| crystal | space group | system | theory | remark | result | experiment |
|---|---|---|---|---|---|---|
| Li3SbNi2O6 | C2/c, no. 15 | - | PBEsol+U | - | maximum atom-resolved spin moment 1.687 Bohr magnetons | Li3SbNi2O6 (C2/m): ordered moment = 1.62 μB (for Ni, at a low temperature, by neutron diffraction, on a powder) |
| AlLaO3 | Imma, no. 74 | - | PBEsol | - | enthalpy of formation -3.42 eV/atom | La2Al2O6 (R-3c): formation enthalpy = -3588 kJ/mol (298 K) |
| BiSb3Se6 | R3m, no. 160 | - | PBE+D3(BJ) | - | calculated band gap 0.00 eV | - |
| Cd2CaP2 | P-3m1, no. 164 | - | PBE+D3 | - | harmonic average of the effective mass of holes over crystal directions 0.182 m_0 | - |
| ZrTiSn2S8 | C2/m | -2.4% biaxial strain in the (001) plane | r2SCAN | - | strain-induced change in total energy 9.688 meV/atom; ⟨σ∥⟩ (tension positive) -2.858 GPa | - |
| Sn2Cr5ScC2 | I4/mmm, no. 139 | - | PBE | - | cell volume per atom 13.7 Å^3/atom | - |
| BiZrBaNaO6 | I-4m2, no. 119 | - | MACE-MPA-0+D3(BJ) (machine-learned potential) | - | cell volume per atom 14.8 Å^3/atom | - |
| MnAgF4 | P-43m, no. 215 | - | MACE-MPA-0 (machine-learned potential) | - | highest phonon frequency at q = 0 for the cell used in the calculation 462.6 1/cm | - |
| Mo2SSe3 | P-3m1, no. 164 | P-3m1 configuration, 20% heteroatomic pairs | LDA | doubtful: it includes the strain energy of another functional's geometry | total energy with respect to the P3m1-ordered phase 1.004 meV/atom | - |
| Na3PAs2Br2 | Fmm2, no. 42 | - | PET-OMAD-S (machine-learned potential) | - | lowest optical phonon frequency at Γ (imaginary shown as negative) -62.43 1/cm | - |
| PtCo2Fe | P2/m, no. 10 | applied [010]–[100] shear of +2.25% | revTPSS | - | magnetization M 1.64 Bohr magnetons per atom | - |
| CdCl2 | R-3m, no. 166 | biaxial ε∥ = +2%, (0001) plane | PBE+D3(BJ) | doubtful | harmonic average of the effective mass of holes over crystal directions 1.391 m_0 | - |